DFT results

Al₂Ru [Fm3̄m], (110) surface, 4.1 Å thick film | DFT (LDA) | theoretical bandgap energy: 0.00 eV; vs lab value: bulk Al2Ru (Fddd): band gap 0.3 eV (polycrystal, 95% dense, Arrhenius fit of resistivity above 500 K)
hexagonal close-packed Ni, (0001) surface, 4.0 Å thick film | WC (remark: doubtful: it includes the strain energy of another functional's geometry) | E_surf: 2.14 J/m^2; vs lab value: Ni (Fm-3m): mean surface energy 2.28 J/m²